DFT results

[BLYP] YbVO4 (I41/amd): μ_spin(Yb) = 0.80 μ_B
[LAK] KYbW2O8 (C2/c): μ_spin(Yb) = 0.98 μ_B
[r2SCAN] NaYbP₂S₆ (P-1): μ_spin(Yb) = 0.68 μ_B
[r2SCAN+D3] pyrochlore Yb₂Ti₂O₇: μ_spin(Yb) = 0.90 μ_B; vs expt.: ordered moment 0.87 μB (for Yb, neutron powder diffraction)